| formula | space group | case | functional | remark | result | experiment |
|---|---|---|---|---|---|---|
| orthorhombic Tl2Au4S3 | No. 59 | Ni-on-Au substitution (site 2 of 2), on 1 of 16 sublattice sites | evGW0@r2SCAN | - | calculated widest band gap in the vicinity of the Fermi level 0.649 eV; calculated occupied-unoccupied gap 0.649 eV | undoped Tl2Au4S3 (phase not stated): band gap = 1.63 eV (direct) |
| orthorhombic Ba3Ti2SnO9 | No. 35 | - | HSE12s | - | calculated widest band gap in the vicinity of the Fermi level 4.387 eV; calculated occupied-unoccupied gap 4.387 eV | - |
| SrB6 | Pm-3m | Ca substituting for Sr, 1 in 8 | HSE06 | - | calculated widest band gap in the vicinity of the Fermi level 0.418 eV; calculated occupied-unoccupied gap 0.418 eV | undoped SrB6 (cubic hexaboride (CaB6 type), Pm-3m): band gap = 1.0 eV (20 K, ARPES) |
| stishovite (SiO2) | No. 136 | - | B3LYP | - | calculated widest band gap in the vicinity of the Fermi level 8.152 eV; calculated occupied-unoccupied gap 8.152 eV | optical gap = 8.75 eV (single crystal, 290 K, optical absorption threshold) |
| monoclinic Cd4Zn2Se5Te | No. 8 | - | AM05 | - | calculated widest band gap in the vicinity of the Fermi level 0.757 eV; calculated occupied-unoccupied gap 0.757 eV | - |
| Ag2CdGeS4 | I-42m | - | HSE06 | - | calculated widest band gap in the vicinity of the Fermi level 1.685 eV; calculated occupied-unoccupied gap 1.685 eV | Ag2CdGeS4 (Pna21): band gap = 2.32 eV (UV/vis/NIR diffuse reflectance) |
| 4H-SiC | P63mc | Re substituting for Si (site 1 of 2), 1 in 16 | r2SCAN+rVV10 | - | calculated widest band gap in the vicinity of the Fermi level 1.069 eV; calculated occupied-unoccupied gap 0.000 eV | undoped SiC (4H, P63mc): band gap = 3.2 eV (300 K) |
| monoclinic Cs2CaSe2 | No. 15 | - | r2SCAN | - | calculated widest band gap in the vicinity of the Fermi level 2.760 eV; calculated occupied-unoccupied gap 2.760 eV | - |
| InAl3As3Sb | P1 | neutral Sb-on-Al antisite (next to 2 As and 2 Sb), 32-atom cell | HSE06 | - | calculated widest band gap in the vicinity of the Fermi level 0.870 eV; calculated occupied-unoccupied gap 0.463 eV | - |
| tetragonal Sr3SiO5 | No. 130 | In-on-Sr substitution (6-fold site), on 1 of 12 sublattice sites | DD-RSH-CAM | doubtful | calculated widest band gap in the vicinity of the Fermi level 2.817 eV | - |
| tetragonal LiHg2TlS4 | No. 121 | Cl-on-S substitution, on 1 of 16 sublattice sites | HSE06 | - | calculated widest band gap in the vicinity of the Fermi level 1.016 eV; calculated occupied-unoccupied gap 0.000 eV | - |
| tetragonal Rb2MgCl2I2 | No. 139 | - | DD-PBE0 | - | calculated widest band gap in the vicinity of the Fermi level 5.921 eV; calculated occupied-unoccupied gap 5.921 eV | - |
| hexagonal CsRbLa2O4 | No. 187 | - | PBEsol+D3 | - | calculated widest band gap in the vicinity of the Fermi level 3.030 eV; calculated occupied-unoccupied gap 3.030 eV | - |
| MgH4O2At2 | C2/m | - | r2SCAN+rVV10 | - | calculated widest band gap in the vicinity of the Fermi level 3.250 eV; calculated occupied-unoccupied gap 3.250 eV | - |
| rhombohedral In6AlP7 | No. 160 | neutral F interstitial, supercell size: 42 atoms | EV93 | - | calculated widest band gap in the vicinity of the Fermi level 1.373 eV; calculated occupied-unoccupied gap 0.000 eV | - |
| monoclinic InGaSSe | No. 12 | Pb-on-Ga substitution, on 1 of 6 sublattice sites | r2SCAN+rVV10 | - | calculated widest band gap in the vicinity of the Fermi level 0.473 eV; calculated occupied-unoccupied gap 0.193 eV | - |
| SrNi2TeO6 | R3 | neutral Ni vacancy (site 2 of 2), 40-atom cell | r2SCAN0 | - | calculated widest band gap in the vicinity of the Fermi level 2.689 eV; calculated occupied-unoccupied gap 1.027 eV; net spin magnetic moment per cell 0.000 Bohr magnetons; maximum atom-resolved spin moment 1.774 Bohr magnetons | - |
| rhombohedral In3GaAl2N6 | No. 146 | - | r2SCAN+D3(BJ) | - | calculated widest band gap in the vicinity of the Fermi level 1.208 eV; calculated occupied-unoccupied gap 1.208 eV | - |
| trigonal LuAgTe2 | No. 164 | - | HSE06 | - | calculated widest band gap in the vicinity of the Fermi level 1.333 eV; calculated occupied-unoccupied gap 1.333 eV | - |
| rhombohedral CdCr2SnO6 | No. 146 | Ga-on-Cd substitution, on 1 of 4 sublattice sites | HSE06 | doubtful: the moment doesn't fit the electron count, so bands are partly filled on this k-mesh | calculated widest band gap in the vicinity of the Fermi level 3.240 eV; calculated occupied-unoccupied gap 0.000 eV; net spin magnetic moment per cell 24.75 Bohr magnetons; maximum atom-resolved spin moment 3.024 Bohr magnetons | - |
| trigonal Zn4S2SeTe | No. 156 | neutral missing S atom (site 1 of 2), supercell size: 32 atoms | M06-2X | doubtful | calculated widest band gap in the vicinity of the Fermi level 3.042 eV | - |
| W2STe3 | Pmn21 | neutral W vacancy (next to 3 S and 3 Te), 24-atom cell | HSE06 | - | calculated widest band gap in the vicinity of the Fermi level 0.344 eV; calculated occupied-unoccupied gap 0.344 eV | - |
| trigonal GeBi4Te7 | No. 164 | - | optB88-vdW | - | calculated widest band gap in the vicinity of the Fermi level 0.534 eV; calculated occupied-unoccupied gap 0.534 eV | band gap = 0.17 eV (layered, alternating Bi2Te3 quintuple and GeBi2Te4 septuple layers, PbBi4Te7 type, single crystal, 23 K, ARPES) |
| thoreaulite (Ta2SnO6) | - | Cr-on-Ta substitution, on 1 of 8 sublattice sites | PBEsol+U | - | calculated widest band gap in the vicinity of the Fermi level 1.477 eV; calculated occupied-unoccupied gap 0.000 eV | - |
| monoclinic Sc4InAl2N7 | No. 8 | - | HSE06 | - | calculated widest band gap in the vicinity of the Fermi level 2.050 eV; calculated occupied-unoccupied gap 2.050 eV | - |
| trigonal RbScGeCl6 | No. 149 | - | r2SCAN | - | calculated widest band gap in the vicinity of the Fermi level 3.466 eV; calculated occupied-unoccupied gap 3.466 eV | - |
| LaGaSe2 | Pmc21 | - | HSE06 | - | calculated widest band gap in the vicinity of the Fermi level 1.002 eV; calculated occupied-unoccupied gap 1.002 eV | - |
| Y2Sc3InN6 | Pmm2 | neutral Y vacancy (site 1 of 2), 24-atom cell | HSE06 | - | calculated widest band gap in the vicinity of the Fermi level 0.947 eV; calculated occupied-unoccupied gap 0.000 eV; net spin magnetic moment per cell 3 Bohr magnetons; maximum atom-resolved spin moment 0.407 Bohr magnetons | - |
| monoclinic ordered Ga2Se1.5Te1.5 | No. 8 | neutral antisite Ga on the Te sublattice (site 2 of 3), supercell size: 30 atoms | HSE06 | - | calculated widest band gap in the vicinity of the Fermi level 1.137 eV; calculated occupied-unoccupied gap 0.000 eV | - |
| rhombohedral CsMnCl3 | No. 160 | - | HSE06 | - | calculated widest band gap in the vicinity of the Fermi level 4.817 eV; calculated occupied-unoccupied gap 4.817 eV; maximum atom-resolved spin moment 4.535 Bohr magnetons | - |
| trigonal In5GaSe6 | No. 156 | neutral missing In atom (site 2 of 5), supercell size: 36 atoms | HSE06+D3(BJ) | - | calculated widest band gap in the vicinity of the Fermi level 0.337 eV; calculated occupied-unoccupied gap 0.000 eV | - |
| triclinic HMnCl3 | No. 2 | neutral missing Mn atom, supercell size: 30 atoms | TASK | not the ground state | calculated widest band gap in the vicinity of the Fermi level 2.591 eV; calculated occupied-unoccupied gap 0.000 eV | - |